DFT results

[HSE06] infinite-layer nickelate NiGdO2: theoretical energy gap = 0.00 eV
[r2SCAN+D3(BJ)] C9H11ClN2O [P-1, #2], at 1.5 GPa: atomic volume = 8.9 Å³/atom [expt.: C9H11ClN2O (P-1) at ambient pressure: volume 10.41 Å³/atom (293 K, diffraction)]
[PET-OMat-S (machine-learned potential)] Pt3CrTi4 [P4/mmm, #123]: formation energy per atom = -0.68 eV atom⁻¹
[HLE16] AgCs3H4 [Imm2, #44] (remark: doubtful): conduction-band effective mass = 1.12 m0
[WC] Sn3GeO8 [Immm, #71], -0.8% biaxial strain in the (001) plane: theoretical energy gap = 1.23 eV
[HSE06] SnIr [P2_1/c, #14] (remark: doubtful: it includes the strain energy of another functional's geometry): formation energy per atom = -0.20 eV atom⁻¹
[r2SCAN] Pb7Se6Te [C2/m, #12]: mean distance d_avg of the 6 nearest atoms from the Pb site = 3.116 Å
[r2SCAN-L] InNiAuAg [P3m1, #156]: atomic volume = 17.4 Å³/atom
[SevenNet-0 (machine-learned potential)] GaAlHg2Ti2Hf2 [Pmm2, #25]: formation energy per atom = -0.31 eV atom⁻¹
[HSE06] Al5As4Sb [Imm2], +1.2% biaxial strain in the (001) plane: atomic volume = 24.3 Å³/atom
[PET-MAD-S 1.6 (machine-learned potential)] Ag2SiS3 [Cmc2_1, #36]: formation energy per atom = -0.48 eV atom⁻¹
[rigid-ion Morse (force field)] SnAl2ZnO6 [R3, #146], R3 order with 77% unlike pairs: Debye temperature (elastic) = 632.1 K
[r2SCAN+D3(BJ)] C12H16CdN2O8 [C2/m, #12], at 4.5 GPa: hole effective mass (harmonic mean over directions) = 2.534 m0
[MACE-MPA-0 (machine-learned potential)] GaCu2Mg [I-4m2, #119]: atomic volume = 14.4 Å³/atom
[LDA] Sr2ScBiO6 [Fm-3m]: atomic volume = 13.5 Å³/atom
[r2SCAN] La2Rh4PtBi3 [P-4m2]: mass per unit volume = 11.32 g/cm3, mean NN distance = 2.780 Å, lattice constant a = 4.210 Å, length of lattice vector c = 12.50 Å, mean distance d_avg of the 4 nearest atoms from the Pt site = 2.892 Å
[TM] Al3In3P5Sb [P3m1, #156], -1.5% biaxial strain in the (10-10) plane: density of states within about 0.4 eV of the Fermi energy = 0.080 states/eV per atom
[PBEsol] Hg3ZnSTe3 [R3m]: c44 = 10.83 GPa, νH = 0.353, vL (polycrystal) = 2.960 km/s, speed of sound (shear waves, polycrystal) = 1.410 km/s, Debye temperature (elastic) = 151.5 K
[PET-OMat-S (machine-learned potential)] SnPd2Lu2Li2Si [R3m, #160]: formation energy per atom = -0.73 eV atom⁻¹
[r2SCAN] BiZnK [P4/nmm, #129]: atomic volume = 30.7 Å³/atom
[r2SCAN+D3(BJ)] C4H20Cl6Ir2O6 [P-1], at 4 GPa: atomic volume = 9.4 Å³/atom
[r2SCAN] Ag7Cu3 [C2/m], at 8 GPa: distance from silver to the furthest atom in its first coordination sphere = 2.946 Å, ΔV/V0 = -5.770 %
[HSE06] scheelite NbGdO4, -1.2% biaxial strain in the (001) plane: net spin moment = 1.17 μ_B/atom
[r2SCAN] Ca2SiS4 [P21/m]: theoretical energy gap = 2.91 eV